Simulation summary

We ran PBE0@PBE on KSnAs [P63mc] (remark: doubtful: the step to a band edge, which was taken from another method's bands, may not hold here) and found that its theoretical smallest direct gap is 1.447 eV.
When Ruddlesden-Popper Ba2ZrO4 [I4/mmm] is calculated with HSE06@PBE, the theoretical smallest direct gap is 5.116 eV.
Measurements on unstrained ZnS (zinc blende, F-43m) find a band gap of 3.68 eV (direct, bulk). When zinc-blende ZnS [F-43m, #216] (+1.5% uniaxial deformation along [111], cell otherwise fixed) is calculated with GW (G0W0@PBE), the theoretical smallest direct gap is 3.280 eV.
Experimentally, unstrained LiI (Fm-3m) has a band gap of 6.0 eV. When cubic LiI [Fm-3m, #225] (biaxially strained by +0.75% in the (001) plane) is calculated with DFT (LDA), the theoretical smallest direct gap is 4.411 eV.
In the lab, BN (hexagonal (h-BN), P63/mmc) shows a smallest direct gap of 6.45 eV (film, doped, 300 K, photocurrent excitation spectroscopy). We ran mBJ on cubic BN (-1.5% [110] uniaxial strain) and found that its theoretical smallest direct gap is 10.09 eV.
When unstrained AlN (hexagonal, P63mc) is measured, the band gap is 6.28 eV (0 K). We ran DFT (PBEsol) on wurtzite AlN [P63mc] (+1% biaxial strain in the (0001) plane) and found that its theoretical smallest direct gap is 3.874 eV.
When In2AlN3 [P-3m1] (+2.4% uniaxial strain along [0001], other dimensions held) is calculated with revPBE, the theoretical smallest direct gap is 0.949 eV.
When rhombohedral Ca<sub>2</sub>PCl [R-3m, #166] is calculated with HSE06@PBE, the theoretical smallest direct gap is 2.605 eV.
We ran PBE0 on ScInN2 [P4/mmm] and found that its theoretical smallest direct gap is 2.816 eV.
Experimentally, unstrained AlF3 (R-3c) has a band gap of 11.0 eV (approximate value). When rhombohedral AlF<sub>3</sub> (biaxially strained by +3% in the (0001) plane) is calculated with PBE0@PBE, the theoretical smallest direct gap is 10.77 eV.
When 1T-SnSSe ((0001) biaxial strain, ε<sub>∥</sub> = +3%, ε<sub>⊥</sub> = 0) is calculated with PBE+D3(BJ), the theoretical smallest direct gap is 0.684 eV.
Experimentally, unstrained ZnSe (wurtzite, P63mc) has a band gap of 2.83 eV (300 K, direct). We ran PBE0@PBE on ZnSe [F-43m] (on the lattice of ZnS) and found that its theoretical smallest direct gap is 3.853 eV.
We ran PW91 on trigonal ZrSiC<sub>2</sub> [P3m1, #156] (-1.2% [11-20] uniaxial strain) and found that its theoretical smallest direct gap is 0.797 eV.
We ran GW (G0W0@PBE) on trigonal Mg<sub>3</sub>Sb<sub>2</sub> [P-3m1, #164] and found that its theoretical smallest direct gap is 1.675 eV.
Experiment gives GeSe2 (P21/c) a band gap of 2.5 eV (crystalline). We ran DFT (PBEsol) on cristobalite-like GeSe<sub>2</sub> [I-42d, #122] and found that its theoretical smallest direct gap is 1.612 eV.
As measured, ZnO (wurtzite, P63mc) has a band gap of 3.2 eV. We ran GW (G0W0@LDA) on rock-salt ZnO [Fm-3m] and found that its theoretical smallest direct gap is 3.807 eV.
We ran GW (G0W0@PBE) on half-Heusler TiNiGe [F-43m, #216] (under 6 GPa) and found that its theoretical smallest direct gap is 2.124 eV.
As measured, unstrained Cs2SnCl6 (cubic vacancy-ordered double perovskite, Fm-3m) has an optical gap of 3.97 eV (powder, UV-visible reflectance/absorption). When vacancy-ordered double perovskite Cs<sub>2</sub>SnCl<sub>6</sub> [Fm-3m, #225] (biaxially strained by -0.5% in the (001) plane) is calculated with DFT (LDA), the theoretical smallest direct gap is 2.442 eV.
Experimentally, unstrained SnS2 (P-3m1) has a smallest direct gap of 2.88 eV (optical measurement). We ran LDA (VWN) on 2H-SnS2 [P-3m1] (-3% biaxial strain in the (0001) plane) and found that its theoretical smallest direct gap is 1.678 eV.
When trigonal SrGaSiH [P3m1, #156] ((0001) biaxial strain, ε<sub>∥</sub> = +2%, ε<sub>⊥</sub> = 0) is calculated with DFT (PBE), the theoretical smallest direct gap is 0.633 eV.
When Zn2STe [P3m1] (-3% biaxial strain in the (0001) plane) is calculated with GLLB-SC, the theoretical smallest direct gap is 0.674 eV.
In experiments on unstrained NaBr (rock-salt, Fm-3m), the band gap is 7.5 eV (approximate). When B1 NaBr (+2% uniaxial deformation along [001], cell otherwise fixed) is calculated with GW (G0W0@LDA), the theoretical smallest direct gap is 6.478 eV.
We ran DFT (r2SCAN) on trigonal ScAlN<sub>2</sub> [P3m1, #156] and found that its theoretical smallest direct gap is 3.450 eV.
In the lab, BaCd2As2 (P-3m1) shows a band gap of 0.73 eV (powder, photoluminescence). We ran hybrid DFT (HSE06) on CaAl2Si2-type BaCd<sub>2</sub>As<sub>2</sub> [P-3m1, #164] and found that its theoretical smallest direct gap is 1.095 eV.